Computed values

Within DFT-PBEsol, GaAlSb$_{2}$ (P$\bar{4}$m2, no. 115) is found to have a volume of 29.0 Å³/atom.
Within Tersoff (force field), C (Fd$\bar{3}$m, no. 227) (-2% biaxial strain in the (001) plane) is found to have a volume of 5.5 Å³/atom. As measured, unstrained C (Fd-3m) has a volume of 5.67 Å³/atom (303 K, diffraction).
tetragonal PbTiO$_{3}$ was studied in DFT (LDA) (remark: doubtful: it relaxed to a cell whose proportions differ from the given one's by over 8%), where its volume equals 11.9 Å³/atom. As measured, it has a volume of 12.66 Å³/atom (90 K, diffraction).
HfSiC$_{2}$ (P$\bar{4}$m2, no. 115) (-2% biaxial strain in the (001) plane) was studied in DFT (r2SCAN), where its volume equals 12.7 Å³/atom.
rock-salt TaC (Fm-3m) (at 12 GPa) was studied in DFT-PBEsol, where its volume equals 10.6 Å³/atom. In the lab, TaC (Fm-3m) at ambient pressure shows a volume of 11.04 Å³/atom (diffraction).
Within DFT-PBEsol, antifluorite Li$_{2}$Se is found to have a volume of 17.8 Å³/atom. Experiment gives it a volume of 18.05 Å³/atom (diffraction).
Within PET-MAD-S 1.6 (machine-learned potential), antifluorite Li$_{2}$Te is found to have a volume of 22.8 Å³/atom. Experiment gives it a volume of 22.93 Å³/atom (diffraction).
Within rigid-ion Morse (force field), MgZnO$_{2}$ (I4$_{1}$/amd, no. 141) is found to have a volume of 9.3 Å³/atom.
ScGaAlN$_{3}$ (I4mm, no. 107) was studied in SCAN, where its volume equals 9.8 Å³/atom.
Pb$_{3}$CdS$_{4}$ (R$\bar{3}$m, no. 166) was studied in PET-OMAD-S (machine-learned potential), where its volume equals 24.1 Å³/atom.
Within DFT (LDA), O3-NaCoO$_{2}$ (R$\bar{3}$m, no. 166) is found to have a volume of 8.9 Å³/atom.
Within DFT (r2SCAN), NaNCSe (R3m, no. 160) is found to have a volume of 21.5 Å³/atom.
NiAs-type RhTe was studied in SevenNet-0 (machine-learned potential), where its volume equals 20.5 Å³/atom. Measurements on it find a volume of 19.51 Å³/atom (diffraction).
half-Heusler ScNiSb (F$\bar{4}$3m, no. 216) was studied in DFT (LDA), where its volume equals 17.7 Å³/atom.
BeZn$_{2}$S$_{2}$Se (P3m1, no. 156) (-1.5% biaxial strain in the (0001) plane) was studied in PET-OMat-S (machine-learned potential), where its volume equals 18.9 Å³/atom.
Within DFT-PBEsol, rock-salt SrS is found to have a volume of 26.6 Å³/atom. Measurements on SrS (Fm-3m) find a volume of 27.27 Å³/atom (diffraction).
Within PET-OMAD-S (machine-learned potential), ZnCdTe2 (P-4m2) is found to have a volume of 31.0 Å³/atom.
Within DFT-PBEsol, L12 ScAl$_{3}$ is found to have a volume of 16.9 Å³/atom.
Within DFT (LDA), GaBAs2 (P-4m2) is found to have a volume of 17.5 Å³/atom.
Within rev-vdW-DF2, rock-salt ZrC (+0.75% biaxial strain in the (001) plane) is found to have a volume of 13.0 Å³/atom. As measured, unstrained ZrC (Fm-3m) has a volume of 12.98 Å³/atom (298 K, diffraction).
rock-salt BaTe (Fm-3m) (+1.5% uniaxial strain along [110]) was studied in MACE-MPA-0 (machine-learned potential), where its volume equals 44.7 Å³/atom. Measurements on unstrained BaTe (Fm-3m) find a volume of 42.62 Å³/atom (diffraction).
rock-salt BaSe (Fm-3m) (-1.5% biaxial strain in the (001) plane) was studied in DFT-PBE, where its volume equals 36.2 Å³/atom. Experiment gives unstrained BaSe (Fm-3m) a volume of 35.94 Å³/atom (diffraction).
cubic perovskite YRh$_{3}$B was studied in DFT-PBEsol, where its volume equals 14.3 Å³/atom. When it is measured, the volume is 14.44 Å³/atom (diffraction).
rutile ZnF$_{2}$ (at 9 GPa) was studied in MS2, where its volume equals 10.9 Å³/atom. In the lab, ZnF2 (P42/mnm) at ambient pressure shows a volume of 11.56 Å³/atom (293 K, diffraction).